According to DFT (LDA), ramsdellite manganese(IV) oxide(100) surface (13.6 Å thick layer) (remark: not the ground state) has a largest on-site spin moment of 2.355 μB.
According to HSEsol, Mo3TlTe3 (P63/m, no. 176) has a calculated VBM–CBM gap of 0.0 eV.
As measured, ZrO2 (tetragonal, P42/nmc) has a smallest direct gap of 5.87 eV (film, nanostructure, 5 nm layers in Al2O3 nanolaminate, Al2O3 absorption subtracted, optical transmission and reflection). According to DFT (LDA), tetragonal zirconium(IV) oxide has a calculated minimum direct band gap of 4.003 eV.
According to MACE-MPA-0 (machine-learned potential), the (11-20) surface of BeGePAs (R3m) (3.8 Å film) has a surface energy per unit area of 0.6 J/m².
According to PET-MAD-S 1.6 (machine-learned potential), ordered LaMg0.75Zn0.25 (Im-3m, no. 229) has a polycrystalline transverse sound velocity of 1.794 km s⁻¹ and a Debye temperature from elastic constants of 191.4 K.
At the DFT (LDA) level, a Se-on-P substitution in molybdenum monophosphide (MoP) (P3m1, no. 156) (1 in every 18 substituted) (remark: doubtful: it includes the strain energy of another functional's geometry) shows a substitution energy E_sub of 1.5 eV.
At the WC level, a (10-10) film of MnBi (about 11 Å thick, with As for the outermost Bi) shows an electron work function of 4.6 eV.
According to HSE06@PBE, a neutral Cl-site vacancy (3-fold site) in barium dichloride (BaCl2) (Pnma, no. 62) (24-atom host supercell) has a calculated largest energy gap near the Fermi level of 4.861 eV, a calculated HOMO-LUMO energy gap ΔE_HL of 0.907 eV, a total magnetization of the cell of 1 μB and a largest on-site spin moment of 0.019 μB.
According to DFT-PBE, Hf4Co7Ge6 (Im-3m) has a DOS near E_F (about ±0.4 eV) of 0.450 states/eV per atom.
According to DFT-PBE, Mn3Ir (P63/mmc, no. 194) has a V/N of 12 Å³ per atom.
At the DFT-PBE level, Sb substituting for Pt (site 1 of 3) in a sheet of Pt4SSe7 (1 in 8) (remark: doubtful: the moment doesn't fit the electron count, so bands are partly filled on this k-mesh) shows a total magnetization of the cell of 0.504 μB and a largest on-site spin moment of 0.046 μB.
At the RPBE level, a neutral Ge-site vacancy in germanium disulphide (GeS2) (I-42d, no. 122) (Ge-rich limit, 24-atom supercell) (remark: doubtful: it includes the strain energy of another functional's geometry) shows an E_form of 3.2 eV.
At the DFT (LDA) level, Li2BiNbO6(11-20) surface (R-3, no. 148) (10.3 Å thick layer) shows an average distance from each atom to its closest neighbor of 1.926 Å, a slab thickness between the outermost nuclei of 9.618 Å and a shortest interatomic distance d_min of 1.767 Å.
At the DFT-PBE level, AgGa2 (P4/mmm, no. 123) shows a cell length a of 3.019 Å and a lattice constant c of 6.214 Å.
At the optB88-vdW level, a (001) film of GeO2 (about 9 Å thick, with S for the outermost O) shows a DOS near E_F (about ±0.2 eV) of 0.081 states/eV per atom.
At the DFT-PBEsol level, a Mn-on-Sn substitution in NbSnS2 (P63/mmc, no. 194) (1 in every 8 substituted) shows a DOS near E_F (about ±0.4 eV) of 0.334 states/eV per atom, an electron spin polarization in an energy window around E_F of 1.48 %, a total magnetization of the cell of 4.122 μB and a largest on-site spin moment of 4.022 μB.
According to DFT-PBE, the (11-20) surface of K2Pb2PSb (P3m1) (4.4 Å film) has an EA of 2.7 eV.
At the PBE+D3(BJ) level, an As-on-Te substitution (site 2 of 4) in InGaSeTe (P3m1, no. 156) (25% As-doped) shows a cell length a of 4.029 Å, a lattice constant c of 32.70 Å, a ⟨d⟩ from the doped site to its 3 NNs of 2.455 Å and a ΔV/V (per-atom volumes) of -3.367 %.
According to DFT (LDA), rock-salt bismuth monoselenide has a DOS near E_F (about ±0.4 eV) of 0.676 states/eV per atom.
Experimentally, Y2Si2O7 (C2/m) has a = 6.875, b = 8.97, c = 4.721 Å (powder diffraction, on the paper's own axes). According to DFT-PBEsol, β-YPS (C2/m, no. 12) has a cell length a of 6.854 Å, a unit-cell parameter b of 8.965 Å and a lattice constant c of 4.740 Å.
At the DFT-PBE level, a (0001)-oriented surface of dirhodium trioxide (Rh2O3) (R-3c, no. 167) (9.2 Å thick layer) shows an ionization energy of 5.0 eV.
At the optB88-vdW level, a 2D sheet of ordered PtS0.5Te0.5 (R3m, no. 160) (1-layer) (remark: doubtful) shows an electron work function of 4.6 eV.
According to DFT-PBEsol, LaEuP2O8 (I-4m2) has a calculated VBM–CBM gap of 0.0 eV.
According to DFT-PBE, ordered AlP0.8As0.2 (I-4, no. 82) has a polycrystalline transverse sound velocity of 4.186 km s⁻¹ and a Debye temperature from elastic constants of 498.8 K.
According to DFT-PBEsol, Nb2CN(11-20) surface (P3m1, no. 156) (8.1 Å thick layer) has a DOS near E_F (about ±0.2 eV) of 0.549 states/eV per atom.
According to optB88-vdW, a neutral vanadium-site vacancy in MnVC2 (P-6m2, no. 187) (36-atom supercell, elemental reference states) (remark: doubtful: it includes the strain energy of another functional's geometry) has an E_form of 4.0 eV.
At the DFT-PBE level, a (10-10)-oriented surface of nickel monoaluminide (NiAl) (R-3m, no. 166) (5.5 Å thick layer) shows an average distance from each atom to its closest neighbor of 2.418 Å, a slab thickness between the outermost nuclei of 4.759 Å and a shortest interatomic distance d_min of 2.362 Å.
As measured, Fe2N (Pbcn) has a = 4.437, b = 5.541, c = 4.843 Å (on the paper's own axes). As measured, Fe2N (phase not stated) has a density of 7.08 g/cm³ (X-ray density). According to DFT-PBE, diiron nitride (Fe2N) (Pbcn, no. 60) has a cell length a of 4.336 Å, a unit-cell parameter b of 5.469 Å, a lattice constant c of 4.748 Å, a ρ_calc of 7.415 g cm⁻³, an average distance from each atom to its closest neighbor of 1.874 Å and a shortest interatomic distance d_min of 1.874 Å.
When TiO2 (P42/mnm) is measured, the volume is 10.38 Å³/atom (diffraction). According to DFT-PBE, rutile titanium(IV) oxide (P42/mnm, no. 136) has a V/N of 11 Å³ per atom.
At the DFT-r2SCAN level, Heusler Ni2MgSn(110) surface (8.6 Å thick layer) shows a calculated VBM–CBM gap of 0.0 eV.
According to DFT-PBE, NiAs-type molybdenum mononitride(10-10) surface (7.5 Å thick layer) has a DOS near E_F (about ±0.2 eV) of 0.854 states/eV per atom.
According to DFT-PBE, a (100)-oriented surface of yttrium nickel borocarbide (YNi2B2C) (I4/mmm, no. 139) (5.3 Å thick layer) has a DOS near E_F (about ±0.2 eV) of 0.507 states/eV per atom.